Computed values

HSE06 gives Hg3Zn2Se2Te3 (Imm2) (on the lattice of Cd3Zn2Se2Te3) a computed E_gap of 0.36 eV.
PBEsol predicts that post-aragonite strontium carbonate has a lowest Γ-point phonon frequency excluding acoustic modes (imaginary reported as negative) of -28.15 cm⁻¹.
PBEsol gives V6Cr5In (Immm) (remark: without LO-TO splitting) a top zone-centre optical mode of 335 cm⁻¹.
r2SCAN gives SrPdIrAl5 intermetallic (Imm2) a mean density of states in a window of roughly ±0.2 eV centred on E_F of 0.380 states/eV per atom, a shear modulus (VRH average) of 44.45 GPa, a modulus of elasticity (Hill average) of 112.3 GPa, a Poisson's ratio (Hill) of 0.264, a longitudinal wave speed c_L in a polycrystal of 4.924 km s⁻¹ and a v_t (polycrystal) of 2.790 km s⁻¹.
HSE06 gives Ti2CrN3 (I4/mmm) (-2.25% biaxial strain in the (001) plane) a computed E_gap of 0.00 eV.
PBEsol predicts that FeRhNi6 (Fmmm) has a mean density of states in a window of roughly ±0.2 eV centred on E_F of 1.297 states/eV per atom, a degree of spin polarisation around E_F of -56.41 % and a highest spin moment of any atom of 2.804 μ_B.
LDA gives As8Te3 (R-3m) (at 2 GPa) (remark: doubtful: the k-mesh, or the interpolation on it, may be too coarse) a mean density of states in a window of roughly ±0.4 eV centred on E_F of 0.205 states/eV per atom.
HSE06 gives Cl4MoOTl (C2) (uniaxial [001] strain of +3%) a net magnetic moment μ of 0.14 μ_B/atom.
SevenNet-0 (machine-learned potential) gives CaFe7O12 (Im-3) (remark: not the ground state) an atomic volume of 10.7 Å³/atom.
r2SCAN predicts that Na2H4InO4Br (P4/nmm) has an E_form of -1.45 eV/atom.
PBEsol gives IrNi8 intermetallic (I4/mmm) a v_t (polycrystal) of 3.133 km s⁻¹ and a θ_D from the mean sound velocity of 470.4 K.
rev-vdW-DF2 predicts that Al2GaInS2Se2 (Cm) (Cm ordering, 67% unlike pairs) (remark: doubtful: it relaxed to a cell whose proportions differ from the given one's by over 8%) has an E_form of -0.70 eV/atom.
PBEsol predicts that Pb2CuReO6 (Fm-3m) has a crystallographic density D_x of 9.991 g/cm3, a ⟨d_NN⟩ of 2.095 Å, an a of 7.965 Å and a ⟨d_NN⟩ (Cu site, 6-fold coordination) of 2.094 Å.
LC-ωPBE predicts that tetragonal yttrium orthoniobate (I41/a) has a computed minimum direct band gap of 11.29 eV and a median optical transition energy of 15.94 eV. Experimentally, YNbO4 (monoclinic fergusonite, C2/c) has a band gap of 4.55 eV (powder, UV-vis diffuse reflectance).
PBEsol+D3 predicts that NaInO2 (sodium indate) (R-3m) (uniaxial [1-100] strain of -2.4%) has a computed minimum direct band gap of 2.096 eV. Experimentally, unstrained NaInO2 (R-3m) has a band gap of 3.9 eV (powder).
MACE-MPA-0 (machine-learned potential) predicts that Ba3PSb2 (P-62m) has a lowest Γ-point phonon frequency excluding acoustic modes (imaginary reported as negative) of 52.11 cm⁻¹.
r2SCAN predicts that Rb4Te3Se (Pm) has a hole effective mass (harmonic mean over directions) of 0.679 m_0 and a median optical transition energy of 5.082 eV.
SCAN+rVV10 predicts that USbBi (P4/nmm) (+2.4% biaxial strain in the (001) plane) has a mean density of states in a window of roughly ±0.4 eV centred on E_F of 2.283 states/eV per atom and a highest spin moment of any atom of 2.454 μ_B.
PBEsol+SOC predicts that chromium tantalum zirconium carbide (Cr2TaZrC4) (P2/m) (remark: not the ground state) has a mean density of states in a window of roughly ±0.2 eV centred on E_F of 0.596 states/eV per atom, a highest spin moment of any atom of 1.968 μ_B and a maximum absolute site-resolved orbital moment m_orb of 0.006 μ_B.
PBEsol gives Au5Sn (R32) an E_form of -0.07 eV/atom. Experiment gives it a formation enthalpy of -34.8 kJ/mol (ζ′, hcp).
MACE-MPA-0 (machine-learned potential) gives BLuPRu2 (Cmcm) an atomic volume of 14.8 Å³/atom.
PBEsol gives Sr3MoSe6 (P21/c) an atomic volume of 27.1 Å³/atom.
PBEsol gives thortveitite-type zinc pyrovanadate (+1.8% shear deformation between [010] and [100]) (remark: doubtful: it relaxed to a cell whose proportions differ from the given one's by over 8%) an electron effective mass m* of 1.34 m_0.
HSE06 gives BiGeScSe2Y3 (Pm) an E_form of -1.50 eV/atom.
LDA predicts that antiperovskite Ba3OSn (uniaxial [001] strain of +3%) has a lowest Γ-point phonon frequency excluding acoustic modes (imaginary reported as negative) of 34.05 cm⁻¹.
rVV10 predicts that C4H8N2O2Te (P-1) (remark: doubtful) has an electron effective mass m* of 3.26 m_0.
rev-vdW-DF2 gives molybdenum rhenium sulfide (MoReS4) (P-6m2) (at p = 1 GPa) a net magnetic moment μ of 0.00 μ_B/atom.
MACE-MPA-0 (machine-learned potential) gives Cu5Hg (Cmmm) a K_0 of 116 GPa.
MACE-MPA-0 (machine-learned potential) predicts that lead zinc tin sulfide (Pb3ZnSnS5) (R3m) (remark: without LO-TO splitting) has a top zone-centre optical mode of 250 cm⁻¹.
PET-OMat-S+D3(BJ) (machine-learned potential) predicts that Al2MoO6 (P-31m) has a shear modulus (VRH average) of 164.6 GPa, a modulus of elasticity (Hill average) of 400.7 GPa, a second-order elastic constant C11 of 434.3 GPa, a second-order elastic constant C12 of 135.3 GPa, a second-order elastic constant C13 of 147.8 GPa and a second-order elastic constant C33 of 395.4 GPa.
r2SCAN predicts that Ag2MgSnSe2Te2 (C2) has a hole effective mass (harmonic mean over directions) of 0.244 m_0, a shear modulus (VRH average) of 13.00 GPa, a modulus of elasticity (Hill average) of 35.52 GPa, a Poisson's ratio (Hill) of 0.366 and a longitudinal wave speed c_L in a polycrystal of 3.412 km s⁻¹.
r2SCAN gives Pb5S2Se2Te (C2/m) a ⟨d_NN⟩ (Pb site, 6-fold coordination) of 3.091 Å.